{"formula": "CoPd", "sg": "C2/m", "case": "+1% biaxial strain in the (100) plane", "xc": "PBE", "net moment [μB/atom]": 1.11, "experimental value": "unstrained CoPd (alloy, Fm-3m): saturation moment per atom 1.165 μB (magnetic induction)"}
{"formula": "In3GaSe4", "sg": "I-42m", "xc": "LDA", "lowest optical phonon at the zone centre (negative if imaginary) [cm⁻¹]": -34.20}
{"formula": "AgCu3O2", "sg": "R-3m, no. 166", "xc": "vdW-DF-cx", "lowest optical phonon at the zone centre (negative if imaginary) [cm⁻¹]": 60.72}
{"formula": "CsVBr3", "sg": "P63/mmc", "case": "+3% biaxial strain in the (10-10) plane", "xc": "SevenNet-l3i5 (machine-learned potential)", "remark": "not the ground state", "volume [Å³/atom]": 35.7, "experimental value": "unstrained CsVBr3 (P63/mmc): volume 31.36 Å³/atom (diffraction)"}
{"formula": "mcconnellite (copper(I) chromite)", "xc": "WC", "remark": "not the ground state", "energy of formation [eV/atom]": -1.51, "experimental value": "formation enthalpy -670.8 kJ/mol (delafossite 3R, powder, 298 K, third-law analysis of literature emf data with measured heat capacity)"}
{"formula": "ZrNb6N7", "sg": "R-3m, no. 166", "xc": "PBEsol", "volume [Å³/atom]": 10.7}
{"formula": "boron monophosphide", "sg": "P-6m2, no. 187", "case": "biaxially strained by +1% in the (0001) plane", "xc": "rev-vdW-DF2", "strain normal to the (0001) plane [%]": 0.076}
{"formula": "chromic chloride", "case": "2D sheet, +1% in-plane biaxial strain", "xc": "HSE06", "electron affinity [eV]": 4.35}
{"formula": "MnGa4", "sg": "Im-3m, no. 229", "case": "biaxially strained by +2.4% in the (001) plane", "xc": "PET-OMat-S (machine-learned potential)", "volume [Å³/atom]": 18.2}
{"formula": "ordered As2S1.5Te1.5", "sg": "R3m, no. 160", "xc": "PBE+D3(BJ)", "energy of formation [eV/atom]": -0.11}
{"formula": "GeBiSbTe4", "case": "sheet, +1% uniaxial strain in its plane, at right angles to a shortest lattice vector", "xc": "LDA", "calculated band gap [eV]": 0.79}
{"formula": "BaSc2ZrO6", "sg": "P4/mmm", "xc": "PBEsol", "energy of formation [eV/atom]": -2.98}
{"formula": "Pt2Sn3", "sg": "P63/mmc, no. 194", "xc": "PBEsol", "volume [Å³/atom]": 21.4, "experimental value": "volume 21.08 Å³/atom (diffraction)"}
{"formula": "PbMnI4", "sg": "R-3m, no. 166", "xc": "LDA", "volume [Å³/atom]": 34.7}
{"formula": "Ni3CuIn2", "sg": "P-6m2", "xc": "r²SCAN", "energy of formation [eV/atom]": 0.01}
{"formula": "Mg2AsCl", "sg": "R3m, no. 160", "xc": "r²SCAN", "remark": "doubtful: it includes the strain energy of another functional's geometry", "energy of formation [eV/atom]": -1.00}